Calculated properties

rhenium gallium germanide (ReGa2Ge) in P42/mnm by r2SCAN → formation enthalpy -0.08 eV/atom
LuRh2In in Fm-3m by r2SCAN → formation enthalpy -0.88 eV/atom
lithium metaphosphate in Cc by r2SCAN+rVV10 → formation enthalpy -2.46 eV/atom [measured: LiPO3 (monoclinic, P2/c): formation enthalpy -1254.8 kJ/mol (298 K)]
platinum zinc phosphide (PtZn3P2) in P-4m2 by r2SCAN → formation enthalpy -0.12 eV/atom
C3SeCl in Pma2 by r2SCAN+D4 → formation enthalpy 0.25 eV/atom
TaSeS in P63/mmc by r2SCAN → formation enthalpy -1.05 eV/atom
CsCl-type LaCd by PBEsol → formation enthalpy -0.31 eV/atom
lutetium nickel silicide (LuNi2Si3) in I4/mmm by r2SCAN → formation enthalpy -0.70 eV/atom
LiCaCd intermetallic in Pnma by PBEsol → formation enthalpy -0.23 eV/atom
lithium palladium zinc silicide (Li3Pd2ZnSi2) in R3m by r2SCAN → formation enthalpy -0.49 eV/atom
BiTaBrF7 in P1 by r2SCAN → formation enthalpy -2.86 eV/atom
cesium lithium chromium chloride (Cs2LiCrCl6) in Fm-3m by r2SCAN+rVV10 → formation enthalpy -2.06 eV/atom
LiMg3SiAs in Pmm2 by HSE06 → formation enthalpy -0.48 eV/atom
La2Ni2I in P-6m2 by PBEsol → formation enthalpy -0.72 eV/atom
ThW2O8 in I-4 by r2SCAN → formation enthalpy -2.78 eV/atom [measured: ThW2O8 (phase not stated): formation enthalpy -710.8 kcal/mol]
cesium sodium sulfide (CsNaS) in P4/nmm by r2SCAN+rVV10 → formation enthalpy -1.32 eV/atom
hafnium zirconium selenide (Hf2ZrSe6) in P-31m by r2SCAN → formation enthalpy -1.56 eV/atom
lithium hydride in Fm-3m by r2SCAN → formation enthalpy -0.47 eV/atom [measured: formation enthalpy -91 kJ/mol (300 K, NIST-JANAF thermochemical tables)]
TlBa2TeO6 in Fm-3m by r2SCAN → formation enthalpy -1.97 eV/atom
lithium yttrium molybdenum oxide (LiYMo3O8) in P3m1 by r2SCAN+U → formation enthalpy -2.38 eV/atom
Zn(BH4)2 in I4122 by r2SCAN → formation enthalpy -0.06 eV/atom
rubidium potassium indium fluoride (Rb2KInF6) in Fm-3m by HSE06 → formation enthalpy -2.83 eV/atom
YGaAl intermetallic in P-6m2 by LDA → formation enthalpy -0.65 eV/atom
Ba2Hg17 intermetallic in R-3m, nonmagnetic calculation by r2SCAN → formation enthalpy -0.23 eV/atom